First-principles data

crystal, symmetry, case, functional, remark, computed energy band gap [eV], experiment
monoclinic Cs2CaZn2SeS3, Cm, -, HSE06, -, 3.44, -
(11-20) trigonal RbSnInCl6 surface, P312, 7.0 Å thick layer, PBEsol, -, 3.36, -
monoclinic NbAsSe5, P21/m, -, rev-vdW-DF2, -, 0.00, -
HfZr2TiN4, P4mm, "(110) surface, 4.5 Å film", PBEsol, -, 0.00, -
(101) tetragonal BaMn2Bi2 surface, I4/mmm, 12.9 Å thick layer, HSEsol, not the ground state, 0.00, -
Ba2Au2Sn, Immm, -, LDA, -, 0.00, -
Ca2NbN3, C2/c, -, PBEsol, -, 1.02, -
face-centered cubic Zr, -, -, HISS, -, 0.00, "Zr (P63/mmc): band gap 0 eV (a metal, no gap)"
cubic Tm, Fm-3m, -, HSE06, -, 0.00, "Tm (phase not stated): band gap 0 eV (metallic, no gap)"
(11-20) rhombohedral TiCo2Al2 surface, R3m, 8.2 Å thick layer, PBEsol, -, 0.00, -
(100) orthorhombic GeSi5 surface, Pmn21, "d_slab = 7.7 Å, hydrogen termination", HSE06, -, 1.82, -
HfTiMoNi, P4mm, -, optPBE-vdW, -, 0.00, -
(100) orthorhombic MgZn2S2Se surface, Imm2, 9.7 Å thick layer, HSE06, -, 3.37, -
NiIn2, Fddd, "(010) surface, 4.7 Å film", HSE06, -, 0.00, -
(001) tetragonal ordered ScTa0.5Nb0.5Ge surface, P-4m2, 14.7 Å thick layer, HSE06, -, 0.00, -
MoPd4, R-3m, "(10-11) surface, 9.5 Å film", HSE03, -, 0.00, -
Hf4Mn, I4/m, -, HSE06, -, 0.00, -
(001) tetragonal Li2O surface, P42/mnm, 4.6 Å thick layer, GW (G0W0 from r2SCAN), -, 5.26, bulk Li2O (Fm-3m): band gap 8.0 eV
monoclinic NaLiPb2S3, Cm, -, DD-r2SCANH+SOC, -, 1.89, -
TaMoS2Te2, Pm, "sheet, 2 layers", HSE06, -, 0.00, -
(0001) Ni3Sn-type UPt3 surface, -, 7.4 Å thick layer, r2SCAN, doubtful: the cell isn't fully relaxed, 0.00, "bulk UPt3 (P63/mmc): band gap 0 eV (a metal, no gap)"
(110) orthorhombic Al2NP surface, Pmc21, 9.0 Å thick layer, r2SCAN+D3(BJ)-ATM, -, 2.24, -
(10-10) trigonal LaScPd2Ga2 surface, P-3m1, 11.5 Å thick layer, HSE03+SOC, -, 0.00, -
(11-20) rhombohedral La2NiTiO6 surface, R-3, 8.3 Å thick layer, HISS, not the ground state, 4.68, -
Ti2NiAl3, -, "(10-10) film, about 9 Å thick (on the ordered crystal's own axes), with Si for the outermost Al", PBEsol, -, 0.00, -
TaCo4Al5, P4/mmm, -, PBEsol, -, 0.00, -
Rb2K2Zn2SiGe, Amm2, -, GW (G0W0 from r2SCAN), -, 1.09, -
tetragonal TaNb2W3, P4/mmm, -, vdW-DF-cx, -, 0.00, -
(100) orthorhombic HgP2 surface, Pna21, 4.9 Å thick layer, HSE06, -, 1.83, -
Sr2PbSnO6, P21/c, "(010) surface, 8.8 Å film", HSE06, -, 2.23, -
YIr2P2, P4/nmm, "(100) surface, 6.1 Å film", HISS, -, 0.00, -
Rh4Pt5, -, "film, in (110) orientation,, slab thickness ca. 12 Å, Miller indices {100} in the underlying cubic lattice, Ir substitution at the outermost Pt positions", HSE06, -, 0.00, -